DFT (PBEsol) gives a (112̄0)-cut slab of MoB₂ (thickness of about 11 Å, with substitution of the outermost Mo by W) a work function of 5.32 eV.
rev-vdW-DF2 predicts that a neutral carbon monovacancy (site 1 of 2) in GeSi₉C₂ (P1) (24-atom host supercell, chemical potentials taken from the elemental phases) (remark: doubtful: it includes the strain energy of another functional's geometry) has a defect formation energy of 0.10 eV.
DFT (PBE) predicts that Pb₂Si₃Ge (P6̄m2) has a volume of 27.6 Å³ per atom.
r2SCAN meta-GGA predicts that antimony on the tin site in SnGe₂Te₃ (Cm) (sublattice concentration 1/4) has a substitution energy of 1.08 eV.
AM05 predicts that the zinc-blende GaAs (110) surface (F4̄3m) (10.0 Å thick film) has an electron affinity of 3.94 eV. Measurements on the (110) surface of GaAs (F-43m) find an electron affinity of 4.07 eV (single crystal, (110) face, photoelectric threshold minus gap).
DFT-LDA predicts that phosphorus on the sulfur site in Mo₂STe₃ (P3̄m1) (P doping level: 16.7%) (remark: doubtful) has a net spin moment of the cell of 0.109 μB and a largest spin moment on one atom of 0.018 μB.
DFT (PBEsol) predicts that BaCa₃Zr₄O₁₂ (P4̄2m) (remark: doubtful: the cell and its end members may not have kept one structure) has an energy of mixing from BaZrO3 and CaZrO3 in the I4/mcm structure of 14.25 meV/atom.
r2SCAN+D4 predicts that CuAg₃Br₄ (P4̄3m) has an energy of formation of -0.50 eV per atom.
PBEsol+U predicts that a neutral Cr vacancy in CrFeO3 (R-3) (40-atom cell) has a net spin moment of the cell of 22 μB and a largest spin moment on one atom of 3.873 μB.
PBE+D3(BJ) gives a two-dimensional crystal of Mo₂SSe₃ (Cm) (2L) (remark: doubtful) an electron affinity of 3.73 eV.
DFT (PBEsol) gives a neutral arsenic self-interstitial in NaMgAs (P4/nmm) (48-atom host supercell, chemical potentials taken from the elemental phases) (remark: doubtful) a defect formation energy of 1.86 eV.
WC gives Ta₆CN₂ (P3̄1m) (remark: doubtful: it includes the strain energy of another functional's geometry) an energy of formation of -0.92 eV per atom.
DFT (PBE) gives YCo₄Si (P6̄m2) a density of states within about 0.4 eV of the Fermi level of 1.153 states/eV per atom, a spin polarisation near the Fermi level of -55.51 % and a largest spin moment on one atom of 1.490 μB. Experiment gives YCo4Si (hexagonal CaCu5-type, P6/mmm) an ordered moment of 0.56 μB (for Co, 5 K, powder neutron diffraction).
r2SCAN+D3(BJ)-ATM predicts that a neutral sulfur monovacancy (site 4 of 4) in MoVS₄ (P3̄m1) (48-atom host supercell, chemical potentials taken from the elemental phases) (remark: doubtful: it includes the strain energy of another functional's geometry) has a defect formation energy of 3.19 eV.
DFT-LDA gives In₄Ga₂P₃As₃ (Cm) an energy of formation of -0.23 eV per atom.
DFT (PBEsol) gives the CuPt-ordered In₂AsSb (112̄0) surface (6.7 Å thick film) a mean distance to the nearest neighbour of 2.682 Å, a distance between the film's outermost nuclei of 5.196 Å and a shortest distance between two atoms of 2.615 Å.
DFT (PBE) predicts that the HfZr₂N₃ (110) surface (I4/mmm) (6.9 Å thick film) has a mean distance to the nearest neighbour of 2.213 Å, a distance between the film's outermost nuclei of 4.782 Å and a shortest distance between two atoms of 2.142 Å.
DFT (PBEsol) gives the rock-salt ScSb (001) surface (5.9 Å thick film) (remark: doubtful: it includes the strain energy of another functional's geometry) a surface energy of 0.68 J/m².
PET-MAD-S 1.6 (machine-learned potential) predicts that the VMoN₂ (112̄0) surface (P6̄m2) (7.1 Å thick film) has a surface energy of 2.90 J/m².
DFT-LDA gives GeSi₃C₃Sn (P3m1) a volume of 13.6 Å³ per atom.
DFT (PBE) predicts that the Fe₃Co₂Pt (100) surface (P2/m) (12.6 Å thick film) has a theoretical band gap of 0.00 eV.
DFT (PBE) predicts that the (11-20) surface of CoPdNi (P3m1) (3.9 Å film) has a work function of 4.56 eV.
MACE-MPA-0 (machine-learned potential) gives Mg₄InSb (R3̄m) an elastic constant C44 of 14.68 GPa, a Poisson's ratio (Hill average) of 0.335, a longitudinal speed of sound in a polycrystal of 4.096 km/s, a transverse speed of sound in a polycrystal of 2.042 km/s and an elastic Debye temperature of 229.1 K.
SevenNet-l3i5 (machine-learned potential) predicts that Mg₃Zn₂O₅ (C2/m) has a bulk modulus of 156 GPa.
GFN1-xTB (tight binding) gives Bi substituting for Pt in a sheet of PtSe2 (14.3% Bi) a density of states within about 0.4 eV of the Fermi level of 0.256 states/eV per atom.
PBEsol+D3(BJ) gives mercury on the aluminum site in AlInGa₂O₆ (R3) (sublattice concentration 1/4) a theoretical widest gap near the Fermi level of 1.583 eV and a theoretical gap between filled and empty levels of 0.000 eV.
HSE06@PBE predicts that the ZrHfO₄ (010) surface (P2₁/m) (3.4 Å thick film) has a theoretical smallest direct gap of 6.293 eV.
revPBE+D3(BJ) predicts that a two-dimensional crystal of beta-TeO₂ (1L) has an ionization potential of 5.88 eV.
SevenNet-l3i5 (machine-learned potential) predicts that Hf₂Mn (Fd3̄m) has an energy of formation of -0.14 eV per atom.
DFT (PBEsol) predicts that TaNbC (P3m1) (remark: doubtful: it includes the strain energy of another functional's geometry) has an energy of formation of -0.61 eV per atom.
r2SCAN meta-GGA gives a neutral lead monovacancy in rock-salt PbSe (Fm3̄m) (32 atoms per supercell) (remark: doubtful) a net spin moment of the cell of 0.314 μB and a largest spin moment on one atom of 0.015 μB.
DFT (PBEsol) gives the (001) surface of rock-salt AgCl (Fm-3m) (11.2 Å film) an ionization potential of 5.65 eV. Experimentally, AgCl (Fm-3m) has an ionisation energy of 7.55 eV (UPS).